Experimentally, Mo (Im-3m) has a volume of 15.59 Å³/atom (diffraction). Calculations on bcc molybdenum with GGA-PBEsol yield an average volume per atom of 15 Å³ per atom.

Measurements on SiO2 (P42/mnm) find an optical gap of 8.75 eV (single crystal, 290 K, optical absorption threshold). Calculations on silicon dioxide (SiO₂) [Cc] with vdW-DF-cx yield a calculated lowest direct bandgap of 5.666 eV.

With GGA-PBE, we obtain for the indium gallium arsenide In₂GaAs₃ [I-4m2] (-2.4% (001) biaxial strain, out-of-plane dimension fixed) a softest optical mode frequency at q = 0 (negative if unstable) of 45.55 1/cm.

Calculations on the scandium aluminum gallium nitride Sc₂AlGa₂N₅ [R3m] with GGA-PBEsol yield a reciprocal of the direction-averaged inverse hole effective mass of 0.659 m_e.

Experimentally, In0.75Ga0.25P (P63mc) has a band gap of 1.6 eV (nanostructure, 10 K, photoluminescence assigned to band-to-band emission). Calculations on the indium gallium phosphide In₃GaP₄ [P-43m] with LDA yield a calculated energy gap of 0.8 eV.

With SevenNet-l3i5 (machine-learned potential), we obtain for the Na-Y-Pd compound NaYPd₁₀ [P6/mmm] a C44 of 38.69 GPa.

Calculations on the cadmium mercury beryllium sulfide CdHgBe₂S₄ [P3m1] with PET-OMat-S (machine-learned potential) yield an average volume per atom of 20 Å³ per atom.

Calculations on BaAg2O2 [I41/amd] (-0.5% biaxial strain in the (110) plane) with PW91 (remark: doubtful: the differences between the cells may be largely numerical noise or rounding) yield a reciprocal of the direction-averaged inverse hole effective mass of 0.679 m_e.